We ran Tersoff (force field) on zinc-blende gallium nitride (under uniaxial strain of +1.5% in the [111] direction) and found that its V/N is 11.5 Å³/atom. In experiments on unstrained GaN (P63mc), the volume is 11.52 Å³/atom (diffraction).
We ran TPSS on AgB (I4/mmm) and found that its V/N is 14.3 Å³/atom.
We ran r²SCAN on Au2Cu3 (I4/mmm, #139) (P = 6 GPa) and found that its V/N is 13.4 Å³/atom.
We ran r2SCAN-L on Ru2Cu (P6_3/mmc, #194) and found that its V/N is 13.5 Å³/atom.
We ran r²SCAN on BaAuAlGe2 (I4mm) and found that its V/N is 22.7 Å³/atom.
When Ru2CoAl3 (P4/mmm) is calculated with AM05, the V/N is 12.6 Å³/atom.
When ZrNi5 (Cmmm) (+1.6% uniaxial strain along [010]) is calculated with AM05, the V/N is 11.9 Å³/atom.
We ran LDA on MgO (Fm-3m) (+2.4% biaxial strain in the (110) plane) and found that its V/N is 9.4 Å³/atom. When unstrained MgO (Fm-3m) is measured, the volume is 9.31 Å³/atom (296 K, diffraction).
When RhIn2 (I4/mcm, #140) is calculated with r2SCAN+rVV10, the V/N is 19.7 Å³/atom.
We ran PBEsol on B2PAs (Pmc2_1, #26) and found that its V/N is 12.5 Å³/atom.
We ran vdW-DF3-opt2 on Ag3Ge (Pm-3m, #221) and found that its V/N is 17.4 Å³/atom.
When TiSn (P6_3/mmc, #194) is calculated with LAK, the V/N is 23.2 Å³/atom.
We ran PBEsol on InGa3NAs3 (Pm, #6) (biaxially strained by +1% in the (010) plane) and found that its V/N is 20.7 Å³/atom.
When Ta2MoZn (P4/mmm, #123) is calculated with SG4, the V/N is 16.1 Å³/atom.
When GaAl3 (C2/m) is calculated with HSE06, the V/N is 16.6 Å³/atom.
We ran SOGGA on CuAgIn4Sn4 (Amm2, #38) and found that its V/N is 22.8 Å³/atom.
We ran r²SCAN on Na2CdSnSe3S (P1) and found that its V/N is 29.5 Å³/atom.
When VW2CN2 (C2) (at 5 GPa) is calculated with PBEsol, the V/N is 9.5 Å³/atom.
When 1T-tantalum diselenide is calculated with rVV10, the V/N is 22.8 Å³/atom. As measured, TaSe2 (P63/mmc) has a volume of 21.58 Å³/atom (diffraction).
We ran PET-MAD-S 1.6 (machine-learned potential) on ordered Rb1.5K0.5Te (P-4m2, #115) and found that its V/N is 50.1 Å³/atom.
We ran vdW-DF3-opt1 on wurtzite beryllium telluride and found that its V/N is 22.3 Å³/atom.
When Ba2CoAl (R3m, #160) is calculated with r²SCAN, the V/N is 36.2 Å³/atom.
We ran r²SCAN on CaYS2 (P4/mmm, #123) and found that its V/N is 21.8 Å³/atom.
When SnPb5Te6 (P-31m, #162) is calculated with r²SCAN, the V/N is 35.0 Å³/atom.
When AgGaO2 (C2/m) is calculated with PET-OMAD-S (machine-learned potential), the V/N is 11.9 Å³/atom. Measurements on AgGaO2 (Pna21) find a volume of 13.59 Å³/atom (293 K, diffraction).
When D019 MoIr3 is calculated with r2SCAN-L, the V/N is 14.7 Å³/atom. In experiments on it, the volume is 14.29 Å³/atom (diffraction).
When MgHfN2 (R-3m) is calculated with MS1, the V/N is 11.1 Å³/atom.
When PdPtGeSi (Pmc2_1, #26) is calculated with PBEsol, the V/N is 15.4 Å³/atom.
When BaRhIrAl2 (I-4m2, #119) is calculated with r2SCAN+rVV10+SOC, the V/N is 20.6 Å³/atom.
When Cd5HgSe6 (P3m1, #156) is calculated with LDA, the V/N is 27.6 Å³/atom.
We ran PET-OMat-S (machine-learned potential) on Ga7NP3Bi3 (R3m) and found that its V/N is 24.5 Å³/atom.
We ran optB88-vdW on ordered Cd0.6Zn0.4Se0.2S0.6Te0.2 (Cm, #8) and found that its V/N is 26.1 Å³/atom.